Simulation summary

Task: estimate the DFT-PBE result for tetragonal PbHfO2S [P4/mmm] (P = 12 GPa).
Answer: relative change in volume ΔV/V0 -8.449 %

Q: What does PBE+D3(BJ) give for a 2D sheet of Sb4S3SeTe2 (uniaxial ΔL/L0 = -1.2% along the in-plane direction orthogonal to a shortest lattice vector) (remark: doubtful)?
A: The ionization potential is 5.1 eV.

Q: What does DFT-r2SCAN give for antifluorite Mg2Ge?
A: The melting point is 1485 K, the Poisson's ratio (Hill) is 0.160, the polycrystalline longitudinal sound velocity is 6.281 km/s, the vt (polycrystal) is 3.998 km/s and the elastic-constant Debye temperature TD is 471.7 K.
When it is measured, the melting point is 1117 °C (cubic) and the Debye temperature is 492 K (from elastic constants measured by sound velocities at 80-300 K).

Q: What does PW91 give for monoclinic Ni3Ga2Sn2 [Cm] (under uniaxial strain of +1% in the [100] direction)?
A: The mean density of states in a window of roughly ±0.2 eV centred on EF is 0.479 states/eV per atom.

Q: What does SevenNet-l3i5 (machine-learned potential) give for tetragonal InHgO [P4/mmm] (remark: doubtful: it relaxed to a cell whose proportions differ from the given one's by over 8%)?
A: The Voigt–Reuss–Hill shear modulus is 17.23 GPa, the Young's modulus (Voigt–Reuss–Hill average) is 48.40 GPa, the c11 is 100.3 GPa, the c12 is 73.19 GPa, the c13 is 67.32 GPa and the c33 is 154.9 GPa.

Q: What does DFT-PBE give for half-Heusler TiPtGe (-0.8% (001) biaxial strain)?
A: The average volume per atom is 18 A^3/atom.

Task: estimate the CHGNet 0.3.0 (machine-learned potential) result for L12 Ni3Si.
Answer: lowest ω_opt(Γ) (< 0 if imaginary) 111.7 cm-1

Q: What does DFT-PBE give for PdAuSn8 [C222] (at 8 GPa)?
A: The average volume per atom is 23 A^3/atom.

Task: estimate the vdW-DF-C09 result for trigonal WMoSSe3 [P3m1] (+3% biaxial strain in (0001), no Poisson relaxation).
Answer: computed energy gap 0.2 eV

Task: estimate the PBE+D3(BJ) result for HfAsI [P3m1] (-1% biaxial strain in the (0001) plane) (remark: without LO-TO splitting).
Answer: highest phonon wavenumber at q = 0 (without LO–TO splitting) 219 cm-1

Task: estimate the PET-MAD-S 1.6 (machine-learned potential) result for tetragonal Cs2SnGeI6 [P4/mmm].
Answer: average volume per atom 45 A^3/atom

Q: What does DFT (LDA) give for ZrSiC2 [P3m1] (-1.6% biaxial strain in the (0001) plane)?
A: The computed lowest direct bandgap is 0.871 eV.

Task: estimate the DFT-PBE result for orthorhombic TiNiP [Pnma].
Answer: average volume per atom 12 A^3/atom

Q: What does DFT-PBE give for rhombohedral In2PSb [R3m] (under uniaxial strain of -1.2% in the [1-100] direction)?
A: The mean density of states in a window of roughly ±0.2 eV centred on EF is 0.058 states/eV per atom, the strain-induced change in total energy is 0.822 meV atom⁻¹ and the axial stress under uniaxial loading (tensile positive) is -0.709 GPa.

Q: What does DFT-PBE give for BaSrRu2O6 [Imm2] (+2.4% biaxial strain in the (001) plane, other dimensions held)?
A: The mean density of states in a window of roughly ±0.2 eV centred on EF is 0.385 states/eV per atom, the spin polarization ratio near the Fermi energy is -50.01 %, the maximum site-projected spin moment is 1.369 μB, the strain-induced change in total energy is 15.24 meV atom⁻¹ and the average in-plane stress (tensile positive) is 7.827 GPa.

Q: What does PET-OMAD-S (machine-learned potential) give for 4H-ZnS [P63mc] (started as P63mc (form 2))?
A: The energy relative to the P63mc (form 1) phase is 0.79 meV atom⁻¹.

Task: estimate the SCAN result for tetragonal Ti5CN4 [I4/m] (+1.6% (001) biaxial strain).
Answer: mean density of states in a window of roughly ±0.2 eV centred on EF 0.388 states/eV per atom

Q: What does DFT (LDA) give for a 2D sheet of SnZrSe2Te2 (under an in-plane biaxial strain of +2.4%) (remark: doubtful)?
A: The mean density of states in a window of roughly ±0.2 eV centred on EF is 0.274 states/eV per atom.

Q: What does DFT-PBE give for trigonal Cd3SSeTe [P3m1]?
A: The heat of formation is -0.5 eV per atom.

Task: estimate the MACE-MPA-0 (machine-learned potential) result for rhombohedral ScNbO2 [R-3m].
Answer: heat of formation -2.4 eV per atom

Q: What does DFT-PBE give for rock salt AgCl [Fm-3m]?
A: The average volume per atom is 22 A^3/atom.
Experiment gives it a volume of 21.33 Å³/atom (diffraction).

Q: What does DFT-PBE give for Al2PAs [P-4m2] (+3% shear strain between [100] and [001])?
A: The computed energy gap is 1.2 eV.

Task: estimate the DFT-r2SCAN result for VOTe [Pmn21] (remark: doubtful: it includes the strain energy of another functional's geometry).
Answer: heat of formation -1.4 eV per atom

Task: estimate the DFT-PBEsol result for MnFePd3Co3 [P2/m] (+3% biaxial strain in the (010) plane).
Answer: mean density of states in a window of roughly ±0.2 eV centred on EF 0.934 states/eV per atom, spin polarization ratio near the Fermi energy -52.54 %, maximum site-projected spin moment 3.326 μB, strain-induced change in total energy 11.56 meV atom⁻¹ and average in-plane stress (tensile positive) 4.417 GPa

Q: What does PET-OMAD-S (machine-learned potential) give for orthorhombic WMoSi4 [Cmmm] (+3% biaxial strain in (100), no Poisson relaxation)?
A: The lowest ω_opt(Γ) (< 0 if imaginary) is 156.1 cm-1.

Task: estimate the DFT-r2SCAN result for monoclinic GeSiO4 [P2_1/c].
Answer: average nearest-neighbor distance at the 6-coordinate Ge site 1.923 Å

Q: What does DFT-PBE give for orthorhombic Ta2O5 [Cmmm] (under uniaxial strain of -3% in the [100] direction)?
A: The distance from O to its farthest first-shell neighbor is 2.265 Å and the mean transverse normal strain is 0.933 %.

Q: What does DFT-PBEsol give for L12 Ni3Fe [Pm-3m] (+2.4% biaxial strain in the (110) plane, other dimensions held)?
A: The total magnetic moment per atom is 1.2 μB per atom.
Measurements on unstrained Fe0.25Ni0.75 (Pm-3m) find a saturation moment per atom of 1.22 μB (single crystal, 300 K, atomically ordered, volume magnetization).

Task: estimate the DFT-PBEsol result for rhombohedral GeSi3 [R3m] (P = 4 GPa).
Answer: relative change in volume ΔV/V0 -4.070 %

Q: What does DFT-PBE give for monoclinic Pt7Cu3 [C2]?
A: The heat of formation is -0.1 eV per atom.

Task: estimate the EAM (force field) result for Cu [Cmcm].
Answer: energy difference ΔE with respect to the I4/mmm phase 110.5 meV atom⁻¹

Q: What does PBE+D3(BJ) give for CuInCl4 [C2/m]?
A: The density is 3.852 g/cm³, the mean nearest-neighbor separation is 2.527 Å, the lattice parameter a is 11.80 Å, the unit-cell edge length b is 3.719 Å, the lattice constant c is 6.387 Å and the conventional unit cell angle β is 99.94 degrees.